crystal; space group; theory; bulk modulus (Reuss bound) at 300 K calculated with r²SCAN [GPa]; observed
cubic MnSc₂S₄; Fd3̄m; r2SCAN, Reuss's bound at 300 K; 74.4; -
rhombohedral MoBO₃; R3̄c; r2SCAN, Reuss's bound at 300 K; 180.1; -
cubic Sr₆Mg₂₃Bi; Fm3̄m; r2SCAN, Reuss's bound at 300 K; 28.3; -
cubic cadmium(II) telluride; -; r2SCAN+rVV10, Reuss's bound at 300 K; 42.0; bulk modulus 42.9 GPa
Cs2TlCuVTe4; P212121; r2SCAN, Reuss's bound at 300 K; 10.1; -
tetragonal Pt₂HfO₆; P4₂/mnm; r2SCAN, Reuss's bound at 300 K; 238.2; -
cubic Sr₄Re₆O₁₉; I23; r2SCAN, Reuss's bound at 300 K; 126.2; -
Zn4B6O13; I-43m; r2SCAN, Reuss's bound at 300 K; 193.6; bulk modulus 196 GPa (from ultrasonic elastic constants)
tetragonal AcC₂; I4/mmm; r2SCAN, Reuss's bound at 300 K; 82.2; -
Hf2Mn3Co; P4332; r2SCAN, Reuss's bound at 300 K; 112.2; -
hexagonal CoZn₃; P6₃/mmc; r2SCAN, Reuss's bound at 300 K; 108.1; -
β-hafnium molybdate; C2/c; r2SCAN, Reuss's bound at 300 K; 94.9; -
tetragonal ZrSn₂O₆; P4₂/mnm; r2SCAN, Reuss's bound at 300 K; 199.7; -
MgBeSe2; I-42d; r2SCAN+rVV10, Reuss's bound at 300 K; 61.7; -
triclinic Cs₂AgNbTe₄; P1̄; r2SCAN+rVV10, Reuss's bound at 300 K; 14.8; -
orthorhombic Tm₂Zr₅Nb; Amm2; r2SCAN, Reuss's bound at 300 K; 81.3; -
tetragonal GeSi₃S₈; P4̄; r2SCAN+rVV10, Reuss's bound at 300 K; 27.9; -
Be3PoTe2; P3m1; r2SCAN+rVV10, Reuss's bound at 300 K; 55.8; -
C40 TaSi2; P6222; r2SCAN, Reuss's bound at 300 K; 188.3; bulk modulus 192.5 GPa (295 K, resonant ultrasound spectroscopy)
cubic sodium azide; Pa3̄; r2SCAN, Reuss's bound at 300 K; 22.4; NaN3 (C2/m): bulk modulus 17.56 GPa (equation of state)
cubic SiOS; I4̄3m; r2SCAN, Reuss's bound at 300 K; 11.6; -
orthorhombic PtHfO₄; Pmn2₁; r2SCAN, Reuss's bound at 300 K; 215.8; -
cubic trigermanium tetranitride; I4̄3d; r2SCAN, Reuss's bound at 300 K; 202.4; Ge3N4 (γ, Fd-3m): bulk modulus 296 GPa
body-centered tetragonal niobium(IV) oxide; I4₁/a; r2SCAN, Reuss's bound at 300 K; 231.5; bulk modulus 234.19 GPa (tetragonal, 296 K, isothermal, Hill average from single-crystal constants, ultrasonic pulse)
orthorhombic CaPd₃O₆; Cmmm; r2SCAN, Reuss's bound at 300 K; 175.6; -
tetragonal BaLa₂O₂F₄; I4/mmm; r2SCAN, Reuss's bound at 300 K; 89.2; -
Th6Mn23-type Zr6Fe23; Fm-3m; r2SCAN, Reuss's bound at 300 K; 136.6; -
GaTi3N2; P63/mmc; r2SCAN, Reuss's bound at 300 K; 187.4; -
orthorhombic ScSbO₄; Pnc2; r2SCAN, Reuss's bound at 300 K; 179.7; -
LuYCo4; Immm; r2SCAN, Reuss's bound at 300 K; 103.7; -
cubic Cs₂NaFeF₆; Fm3̄m; r2SCAN, Reuss's bound at 300 K; 36.2; -
monoclinic scandium orthoaluminate; C2/m; r2SCAN, Reuss's bound at 300 K; 163.9; ScAlO3 (Pnma): bulk modulus 218 GPa (isothermal equation of state from diffraction to 5.2 GPa)